Calculated properties

Compound; Symmetry; Case; Theory; Remark; Result; experiment
LaNi₂PN; Cmcm; -; HISS+SOC; -; volume 14 Å³ per atom; -
Mg₂Er; Fd3̄m; -; HSE12s; doubtful; volume 26 Å³ per atom; Mg2Er (P63/mmc): volume 25.20 Å³/atom (diffraction)
TaWS₃Te; P3m1; uniaxial strain ∥ [11̄00]: +3%, transverse dimensions constant; TASK; -; DOS within ~0.2 eV of E_F 0.405 states/eV per atom; -
Mg₂Ge₂PBi₂As; C2; -; rev-vdW-DF2; doubtful: it includes the strain energy of another functional's geometry; Mg₂Ge₂PAs₃–Mg₂Ge₂PBi₃ mixing energy (C2 endmembers as reference) 29.22 meV atom⁻¹; -
B20 RhGe; P213; -; HSE06; doubtful: the average over energy may be far from the value at the Fermi level itself, and can even change the other way; DOS within ~0.2 eV of E_F 0.151 states/eV per atom; -
NaBiSn₂O₆; Imm2; -; MACE-MPA-0 (machine-learned potential); without LO-TO splitting; highest Γ-point phonon frequency 657 cm^-1; -
Mg₂CdHgSe₄; Pm; (100) biaxial strain, ε = +1%; DD-RSH-CAM; -; theoretical band gap 2.3 eV; -
Ruddlesden-Popper Sr₂TiO₄; -; sheared by +2.4% between the [110] and [001] axes; WC; -; theoretical min. direct gap 2.120 eV; -
LiS₂; P2₁/c; -; PET-MAD-S 1.6 (machine-learned potential); -; lowest zone-center optical phonon frequency (negative if imaginary) -157.1 cm^-1; -
Y4InGa3Se2; Pm; -; MS1; doubtful: it includes the strain energy of another functional's geometry; Y₂Ga₂Se–Y₂In₂Se mixing energy (R3̄m endmembers as reference) 12.35 meV atom⁻¹; -
1T-NbTe₂; -; +2.25% uniaxial deformation along [112̄0]; vdW-DF-C09; -; lowest zone-center optical phonon frequency (negative if imaginary) 112.3 cm^-1; -
Mg₃BeSeTe₃; Pmm2; -; r²SCAN; doubtful; harmonic average of the effective mass of holes over crystal directions 0.532 m0; -